Calculated properties

Formula	Space group	Case	Functional	Volume [Å³ per atom]	experiment
NiAs-type NiTe	P6_3/mmc, #194	-3% strain applied along the [0001] axis	DFT (PBEsol)	17.5	unstrained NiTe (P63/mmc): volume = 18.45 Å³/atom (diffraction)
TaVN2	Pmm2, #25	-	SevenNet-l3i5 (machine-learned potential)	10.0	-
Ir5Co3Al8	Amm2, #38	biaxially strained by +2% in the (100) plane	DFT (LDA)	12.7	-
Sr2ZrTiO6	P4/mmm, #123	under an applied pressure of 12 GPa	DFT (PBEsol)	12.2	-